Calculated properties

When AgPtCu (P3m1) is calculated with EAM (force field) (remark: without LO-TO splitting), the ω$_{max}$(Γ) is 207 cm^-1.
We ran PBE on ordered CsGeBr$_{1.5}$I$_{1.5}$ (Pmmm) (remark: without LO-TO splitting) and found that its ω$_{max}$(Γ) is 121 cm^-1.
When cubic K$_{2}$SiF$_{6}$ (Fm-3m) (+3% (001) biaxial strain) is calculated with r2SCAN (remark: without LO-TO splitting), the ω$_{max}$(Γ) is 747 cm^-1. In the lab, unstrained K2SiF6 (cubic, Fm-3m) shows a highest zone-centre phonon of 722 cm⁻¹ (powder, infrared and INS).
We ran PBEsol on pyrite-type CdSe$_{2}$ (remark: without LO-TO splitting) and found that its ω$_{max}$(Γ) is 264 cm^-1.
We ran PET-MAD-S 1.6 (machine-learned potential) on ordered Si$_{0.5}$Ge$_{0.5}$ (Amm2) (+2.4% (100) biaxial strain) (remark: without LO-TO splitting) and found that its ω$_{max}$(Γ) is 439 cm^-1. Measurements on Si0.5Ge0.5 (diamond-type random alloy, Fd-3m) find a highest zone-centre phonon of 490 cm⁻¹ (film, 300 K, Raman scattering).
We ran PBEsol on wurtzite ZnSe (biaxially strained by +3% in the (0001) plane, cell otherwise fixed) (remark: without LO-TO splitting) and found that its ω$_{max}$(Γ) is 200 cm^-1. When unstrained ZnSe (zinc blende, F-43m) is measured, the highest zone-centre phonon is 205 cm⁻¹ (powder, 300 K, Raman scattering).
We ran PBEsol on Cs$_{2}$AgYCl$_{6}$ (Fm-3m) (remark: without LO-TO splitting) and found that its ω$_{max}$(Γ) is 295 cm^-1.
We ran LDA on NbOs2Al (Fm-3m) (remark: without LO-TO splitting) and found that its ω$_{max}$(Γ) is 309 cm^-1.